## dibismuth tritelluride (space group Fdd2), ε_biax = -2% in the (100) plane
PBEsol results
volume: 33.5 Å³ per atom
experimental value: unstrained Bi2Te3 (R-3m): volume 33.87 Å³/atom (diffraction)

## RhScSn (space group Pnma)
HSE06 results
density of states within about 0.4 eV of the Fermi level: 0.303 states/eV per atom

## rock-salt RbF (space group Fm-3m), -1% uniaxial strain along [110]
PBEsol+SOC results
calculated band gap: 5.63 eV
experimental value: unstrained RbF (NaCl structure, Fm-3m): band gap 10.3 eV

## In2Mg (space group I4/mmm), uniaxial ε_[110] = +4.5%, ε⊥ = 0
MACE-MPA-0 (machine-learned potential) results
remark: without LO-TO splitting
highest zone-center phonon: 158 cm⁻¹

## Hg4ZnSeTe4 (space group R3m), -1% uniaxial strain along [0001]
r2SCAN results
volume: 32.8 Å³ per atom

## thiourea (thiocarbamide) phase VI, external pressure of 6 GPa
r2SCAN+D3(BJ) results
lattice constant a: 6.366 Å
lattice constant b: 23.73 Å
lattice constant c: 5.301 Å
density: 1.894 g/cm³
mean distance to the nearest neighbour: 1.138 Å
shortest distance from N to its first shell of neighbours: 1.011 Å

## MnNi5 (space group P-62m), ε_biax = -1.5% in the (0001) plane
PBEsol results
lattice constant a: 4.220 Å
lattice constant c: 4.061 Å
density: 9.239 g/cm³
mean distance to the nearest neighbour: 2.425 Å
shortest distance from Ni to its first shell of neighbours: 2.414 Å
longest distance from Ni to its first shell of neighbours: 2.485 Å

## WMo2SnSe8 (space group P3m1)
rVV10 results
volume: 22.6 Å³ per atom

## CoGe2Ir (space group P2_1), +1.6% [001] uniaxial strain
rSCAN results
density of states within about 0.2 eV of the Fermi level: 0.335 states/eV per atom

## Sn4CdSe2Te3 (space group R3m)
GAM results
remark: doubtful: it relaxed to a cell whose proportions differ from the given one's by over 8%
formation energy: -0.27 eV per atom

## Cd5Zn2Te7 (space group R3m)
r2SCAN results
formation energy: -0.55 eV per atom

## Br2S2Ti (space group C2/m), lattice fixed to that of ZrS2Br2
HSE06+D3 results
calculated smallest direct gap: 2.010 eV

## bismuth orthoniobate (space group Cmcm)
HSE06 results
onset of strong absorption (10 per μm): 4.725 eV
reflectance at 589 nm: 12.97 %
refractive index at 589 nm: 2.126
extinction coefficient at 589 nm: 0.000
refractive index at 193 nm: 2.675
extinction coefficient at 193 nm: 1.069

## Pb4SnSe2Te3 (space group Imm2), +4.5% biaxial strain in the (010) plane
LAK results
volume: 38.9 Å³ per atom

## LaPt2Si2 (space group I4/mmm)
LDA results
density of states within about 0.2 eV of the Fermi level: 0.625 states/eV per atom

## Ti3Br2Cl4 (space group P3m1), on the lattice of Zr3Br2Cl4
HSEsol results
calculated smallest direct gap: 0.538 eV